DFT results

MgCd2ZnO4 (No. 160)
functional: PBEsol
elastic constant C33: 210.3 GPa
elastic constant C44: 19.76 GPa
Poisson's ratio (Hill average): 0.392
longitudinal speed of sound in a polycrystal: 5.118 km/s
transverse speed of sound in a polycrystal: 2.153 km/s
elastic Debye temperature: 301.2 K

α-cristobalite germanium dioxide
functional: PBEsol
elastic constant C33: 49.72 GPa
elastic constant C44: 42.72 GPa
Poisson's ratio (Hill average): 0.152
longitudinal speed of sound in a polycrystal: 3.612 km/s
transverse speed of sound in a polycrystal: 2.313 km/s
elastic Debye temperature: 313.6 K
experimental value: GeO2 (amorphous): Poisson's ratio = 0.192, longitudinal speed of sound = 3.61 km/s (290 K); GeO2 (rutile, P42/mnm): transverse speed of sound = 4.85 km/s (polycrystal); GeO2 (tetragonal, P42/mnm): Debye temperature = 870 K

Mg7S5Se2 (No. 119)
functional: PBEsol
elastic constant C33: 62.76 GPa
elastic constant C44: 24.01 GPa
Poisson's ratio (Hill average): 0.360
longitudinal speed of sound in a polycrystal: 5.580 km/s
transverse speed of sound in a polycrystal: 2.612 km/s
elastic Debye temperature: 303.2 K

Tl2ClBr (P4/mmm)
functional: WC
elastic constant C33: 50.00 GPa
elastic constant C44: 11.60 GPa
Poisson's ratio (Hill average): 0.322
longitudinal speed of sound in a polycrystal: 2.513 km/s
transverse speed of sound in a polycrystal: 1.288 km/s
elastic Debye temperature: 140.8 K

4H-tin disulfide
functional: PBE+D3(BJ)
elastic constant C33: 30.77 GPa
elastic constant C44: 11.43 GPa

In2GaP3 (P3m1)
functional: PBEsol
elastic constant C33: 141.2 GPa
elastic constant C44: 31.96 GPa
Poisson's ratio (Hill average): 0.280
Vickers hardness (empirical estimate): 5.510 GPa
longitudinal speed of sound in a polycrystal: 5.100 km/s
transverse speed of sound in a polycrystal: 2.817 km/s

wurtzite cadmium selenide (No. 186)
functional: r2SCAN
elastic constant C33: 82.25 GPa
elastic constant C44: 12.85 GPa
Poisson's ratio (Hill average): 0.371
longitudinal speed of sound in a polycrystal: 3.619 km/s
transverse speed of sound in a polycrystal: 1.641 km/s
elastic Debye temperature: 179.4 K
experimental value: C33 = 84.3 GPa (hexagonal, single crystal, 298 K), C44 = 13.4 GPa (hexagonal, single crystal, 298 K), Poisson's ratio = 0.37, longitudinal speed of sound = 3.68 km/s (polycrystal, 295 K, ultrasonic pulse-echo), transverse speed of sound = 1.622 km/s (polycrystal, 295 K, ultrasonic pulse-echo), Debye temperature = 181 K

Ta5W2C7 (R-3m)
functional: PBE
elastic constant C33: 558.6 GPa
elastic constant C44: 216.2 GPa
Poisson's ratio (Hill average): 0.255
longitudinal speed of sound in a polycrystal: 6.378 km/s
transverse speed of sound in a polycrystal: 3.659 km/s
elastic Debye temperature: 544.1 K

SnWS2Se2 (No. 156), at the lattice parameters of SnGeS2Se2
functional: rVV10
elastic constant C33: 36.63 GPa
elastic constant C44: 11.65 GPa
Poisson's ratio (Hill average): 0.243

PbSnI6 (No. 146)
functional: PBE+D3
elastic constant C33: 18.35 GPa
elastic constant C44: 4.91 GPa
Poisson's ratio (Hill average): 0.302

Na2Li2SSe (R3m)
functional: PBEsol
elastic constant C33: 46.26 GPa
elastic constant C44: 17.12 GPa

3R-indium monoselenide
functional: PBE+D3(BJ)
elastic constant C33: 34.58 GPa
elastic constant C44: 10.48 GPa
experimental value: C33 = 36 GPa

InAlO3 (No. 161)
functional: PBE
elastic constant C33: 239.5 GPa
elastic constant C44: 84.01 GPa

ordered AlP0.5As0.5 (No. 115)
functional: LDA
elastic constant C33: 121.8 GPa
elastic constant C44: 57.24 GPa
Poisson's ratio (Hill average): 0.274
Vickers hardness (empirical estimate): 6.670 GPa
longitudinal speed of sound in a polycrystal: 6.730 km/s
transverse speed of sound in a polycrystal: 3.757 km/s

chalcopyrite lithium indium telluride
functional: PBEsol
elastic constant C33: 41.12 GPa
elastic constant C44: 15.30 GPa
Poisson's ratio (Hill average): 0.327
longitudinal speed of sound in a polycrystal: 2.912 km/s
transverse speed of sound in a polycrystal: 1.477 km/s
elastic Debye temperature: 154.2 K

GaAl2N2As (No. 156)
functional: PBEsol
elastic constant C33: 261.6 GPa
elastic constant C44: 23.66 GPa

LiAlS2 (R3m)
functional: PBE+D3(BJ)
elastic constant C33: 71.00 GPa
elastic constant C44: 13.75 GPa

In3AlP2As2 (No. 160)
functional: PBE
elastic constant C33: 113.9 GPa
elastic constant C44: 27.12 GPa
Poisson's ratio (Hill average): 0.273
Vickers hardness (empirical estimate): 4.689 GPa
longitudinal speed of sound in a polycrystal: 4.656 km/s
transverse speed of sound in a polycrystal: 2.603 km/s

ordered Sn0.125Si0.875 (No. 121)
functional: PBEsol
elastic constant C33: 138.1 GPa
elastic constant C44: 65.57 GPa
Poisson's ratio (Hill average): 0.236
Vickers hardness (empirical estimate): 8.190 GPa
longitudinal speed of sound in a polycrystal: 7.186 km/s
transverse speed of sound in a polycrystal: 4.225 km/s

InGaAlP3 (No. 156), at the lattice parameters of InGaAlAs3
functional: r2SCAN
elastic constant C33: 119.2 GPa
elastic constant C44: 37.22 GPa
Poisson's ratio (Hill average): 0.172
longitudinal speed of sound in a polycrystal: 5.527 km/s
transverse speed of sound in a polycrystal: 3.480 km/s
elastic Debye temperature: 391.7 K

ordered MgS0.5Se0.5 (No. 160)
functional: LDA
elastic constant C33: 91.37 GPa
elastic constant C44: 14.47 GPa
Poisson's ratio (Hill average): 0.362
longitudinal speed of sound in a polycrystal: 5.302 km/s
transverse speed of sound in a polycrystal: 2.468 km/s
elastic Debye temperature: 288.3 K

C40 chromium disilicide
functional: PW91
elastic constant C33: 401.5 GPa
elastic constant C44: 150.8 GPa
Poisson's ratio (Hill average): 0.189
longitudinal speed of sound in a polycrystal: 8.919 km/s
transverse speed of sound in a polycrystal: 5.523 km/s
elastic Debye temperature: 793.0 K
experimental value: C33 = 385.2 GPa (single crystal), C44 = 149.1 GPa (single crystal), Poisson's ratio = 0.16 (single crystal), Debye temperature = 793 K (single crystal, from elastic constants, from the single-crystal elastic constants of Nakamura)

K2Ag2SeTe (No. 99)
functional: PBEsol
elastic constant C33: 44.17 GPa
elastic constant C44: 11.09 GPa
Poisson's ratio (Hill average): 0.297
longitudinal speed of sound in a polycrystal: 3.035 km/s
transverse speed of sound in a polycrystal: 1.631 km/s
elastic Debye temperature: 180.6 K

Pt5InPb (No. 123)
functional: PBE
elastic constant C33: 203.2 GPa
elastic constant C44: 52.66 GPa
Poisson's ratio (Hill average): 0.353
longitudinal speed of sound in a polycrystal: 3.621 km/s
transverse speed of sound in a polycrystal: 1.725 km/s
elastic Debye temperature: 218.1 K